PBEsol gives Au2BiGe2Sb (No. 6) (uniaxially strained by +0.5% along [001]) (remark: without LO-TO splitting) an ω_max(Γ) of 158 cm^-1. Measurements on unstrained MgSiO3 (R-3) find a highest zone-centre phonon of 802 cm⁻¹ (powder, 293 K, Raman spectroscopy). r2SCAN predicts that magnesium metasilicate ilmenite (uniaxially strained by +3% along [0001]) (remark: without LO-TO splitting) has an ω_max(Γ) of 778 cm^-1. PET-OMat-S (machine-learned potential) predicts that NiGeO3 (R3c) (remark: not the ground state; without LO-TO splitting) has an ω_max(Γ) of 679 cm^-1. PET-OMat-S+D3(BJ) (machine-learned potential) gives S3Se3Sn2Zr (No. 156) (ε_biax = -1% in the (0001) plane) (remark: without LO-TO splitting) an ω_max(Γ) of 331 cm^-1. PBEsol predicts that Cd2MgO6W (No. 146) (+1.5% shear deformation between [0001] and [11-20]) (remark: without LO-TO splitting) has an ω_max(Γ) of 798 cm^-1. LDA gives CoMo (No. 123) (ε_biax = -2% in the (001) plane) (remark: without LO-TO splitting) an ω_max(Γ) of 252 cm^-1. HSE06 gives PdSn2 (Pnnm) (remark: without LO-TO splitting) an ω_max(Γ) of 191 cm^-1. PET-OMat-S (machine-learned potential) predicts that Cs2TiF4Cl2 (C2/m) (remark: doubtful: it relaxed to a cell whose proportions differ from the given one's by over 8%; without LO-TO splitting) has an ω_max(Γ) of 566 cm^-1. HSE06 predicts that Ag2InNi (No. 139) (keeping the AuAg2In lattice) (remark: doubtful; without LO-TO splitting) has an ω_max(Γ) of 149 cm^-1. PBEsol gives PbGe5Si2 (P3m1) (remark: without LO-TO splitting) an ω_max(Γ) of 450 cm^-1. r2SCAN+D3(BJ) predicts that S2Se4Sn2Ti (No. 164) (ε_biax = +1.5% in the (0001) plane) (remark: without LO-TO splitting) has an ω_max(Γ) of 296 cm^-1. PBEsol gives ordered ZnS0.5Te0.5 (No. 156) (uniaxially strained by +2% along [11-20]) (remark: without LO-TO splitting) an ω_max(Γ) of 322 cm^-1. HISS predicts that ordered MgScMo0.5W0.5O4 (No. 12) (at a pressure of 15 GPa) (remark: not the ground state; without LO-TO splitting) has an ω_max(Γ) of 740 cm^-1. PBEsol predicts that HfGe (Fm-3m) (remark: without LO-TO splitting) has an ω_max(Γ) of 228 cm^-1. LDA gives anti-CdI2-type dititanium monoxide (No. 164) (remark: without LO-TO splitting) an ω_max(Γ) of 529 cm^-1. PBEsol gives Al3LaSi (No. 107) (remark: without LO-TO splitting) an ω_max(Γ) of 359 cm^-1.